DFT results

At the r2SCAN level, La3GdO6 (space group P3m1) shows a volume per atom of 15.9 Å³ per atom. At the r2SCAN+rVV10 level, Li4TiS4 (space group Fmm2) (spin-paired calculation) shows a volume per atom of 19.1 Å³ per atom. According to r2SCAN, CsRbKP (space group F-43m) has a volume per atom of 35.4 Å³ per atom. Measurements on Cs2SnI6 (Fm-3m) find a volume of 43.67 Å³/atom (293 K, diffraction). According to PBE, cesium hexaiodostannate(IV) (space group Fm-3m) has a volume per atom of 48.5 Å³ per atom. At the r2SCAN level, Na2MgGeS4 (space group I-4) shows a volume per atom of 23.8 Å³ per atom. According to PBE, Li2ScGe (space group Fm-3m) has a volume per atom of 15.4 Å³ per atom. At the r2SCAN level, SrAlSn (space group P63/mmc) shows a volume per atom of 28.8 Å³ per atom. According to PBE, NdIrSi3 (space group I4mm) has a volume per atom of 17.9 Å³ per atom.